Computed values

Calculations on AlB2-type TiB₂ [P6/mmm] ((0001) in-plane biaxial strain of +1%) with PBEsol yield an atomic volume of 8.5 Å3/atom. Experimentally, unstrained TiB2 (P6/mmm) has a volume of 8.55 Å³/atom (diffraction).
Calculations on zinc-blende AlP [F4̄3m] (ε_[001] = -1%, uniaxial) with PBE yield an atomic volume of 20.9 Å3/atom.
Calculations on MoP [P-6m2] (at 6 GPa) with vdW-DF-C09 yield an atomic volume of 14.0 Å3/atom. When MoP (P-6m2) at ambient pressure is measured, the volume is 14.35 Å³/atom (diffraction).
With PBEsol, we obtain for fluorite-type NbH₂ (ε_[001] = -1.2%, uniaxial) an atomic volume of 7.7 Å3/atom. Experiment gives unstrained NbH2 (Fm-3m) a volume of 7.92 Å³/atom (diffraction).
With PBE, we obtain for rock-salt AgBr an atomic volume of 24.9 Å3/atom. In the lab, it shows a volume of 24.07 Å³/atom (diffraction).
Calculations on V [Im-3m] with optB88-vdW yield an atomic volume of 13.3 Å3/atom. As measured, it has a volume of 13.82 Å³/atom (diffraction).
With r2SCAN, we obtain for hexagonal close-packed Y an atomic volume of 33.5 Å3/atom. Experiment gives it a volume of 33.79 Å³/atom (diffraction).
Calculations on cristobalite-type BPO4 [I-4] (at 8 GPa) with MACE-MPA-0 (machine-learned potential) yield an atomic volume of 9.7 Å3/atom. As measured, BPO4 (I-4) at ambient pressure has a volume of 10.38 Å³/atom (diffraction).
With r2SCAN+D4, we obtain for rock-salt BaSe ((001) in-plane biaxial strain of +1%) an atomic volume of 37.0 Å3/atom. As measured, unstrained BaSe (Fm-3m) has a volume of 35.94 Å³/atom (diffraction).
Calculations on w-BN (at 4 GPa) with PBEsol yield an atomic volume of 5.8 Å3/atom. Experiment gives BN (F-43m) at ambient pressure a volume of 5.91 Å³/atom (diffraction).
Calculations on ordered In₀.₅Al₀.₅N [R3̄m] with PET-OMAD-S (machine-learned potential) yield an atomic volume of 10.4 Å3/atom.
With MACE-MPA-0+D3(BJ) (machine-learned potential), we obtain for AlN (ε_[11̄00] = +1.2%, uniaxial) an atomic volume of 10.5 Å3/atom. When unstrained AlN (P63mc) is measured, the volume is 10.43 Å³/atom (diffraction).